Task: estimate the r2SCAN result for wurtzite AlP [P63mc].
Answer: calculated direct band gap 2.930 eV
As measured, AlP (F-43m) has a smallest direct gap of 3.56 eV (300 K).

Q: What does B3LYP give for ilmenite silver antimonate?
A: The calculated direct band gap is 2.074 eV.
Experiment gives AgSbO3 (Fd-3m) a band gap of 2.3 eV (powder, spectroscopic ellipsometry).

Task: estimate the HSE06@PBE result for ordered In0.5Ga1.5O3 [R3, No. 146] (+3% biaxial strain in the (0001) plane, other dimensions held).
Answer: calculated direct band gap 3.539 eV
Experimentally, In0.5Ga1.5O3 (alloy, monoclinic beta-Ga2O3 type (dominant), C2/m) has a band gap of 4.55 eV (film).

Task: estimate the r2SCAN+D3(BJ) result for orthorhombic antimony(III) selenide (+1% biaxial strain in the (100) plane).
Answer: calculated direct band gap 1.155 eV
In experiments on unstrained Sb2Se3 (Pnma), the smallest direct gap is 1.22 eV.